{"compound": "PtSi2", "space_group": "Pnnm", "system": "Sc as a dilute alloying solute", "method": "r2SCAN", "dissolution energy of scandium [eV]": -0.99, "Sc solution enthalpy at saturation [eV]": 1.51, "relaxation volume of the Sc solute [Å^3]": 3.3}
{"compound": "NiNb2O6", "space_group": "P4_2/mnm", "experiment": "NiNb2O6 (Pbcn): volume 11.16 Å³/atom (diffraction)", "method": "r2SCAN", "cell volume per atom [A^3/atom]": 11.3}
{"compound": "GeTe2", "space_group": "P-3m1", "system": "(01-11) surface", "method": "r2SCAN+rVV10", "workfunction [eV]": 5.28}
{"compound": "Sc7As2Te2", "space_group": "Imm2", "method": "r2SCAN", "degree of elongation of the equilibrium particle shape": 1.12, "Wulff shape flatness": 1.136, "percentage area of the main crystallographic form in the equilibrium habit [%]": 21, "weighted surface energy of the Wulff shape [J/m²]": 0.98, "5 nm particle formation energy [eV per atom]": -0.895, "particle sphericity from the Wulff construction": 0.95}
{"compound": "Cs3OI", "space_group": "P6_3/mmc", "method": "HSE06", "calculated minimum vertical gap between the valence and conduction bands [eV]": 2.94}
{"compound": "NbPtTe5", "space_group": "Cmcm", "method": "r2SCAN+rVV10", "calculated band-gap energy [eV]": 0.00}
{"compound": "Mn3Co4Al(1 1 4) surface", "space_group": "I4/mmm", "method": "RPBE", "ΔE_O (RPBE) [eV]": -0.914}
{"compound": "double perovskite Ba2YIrO6", "method": "r2SCAN", "net magnetization [μB per atom]": 0.20}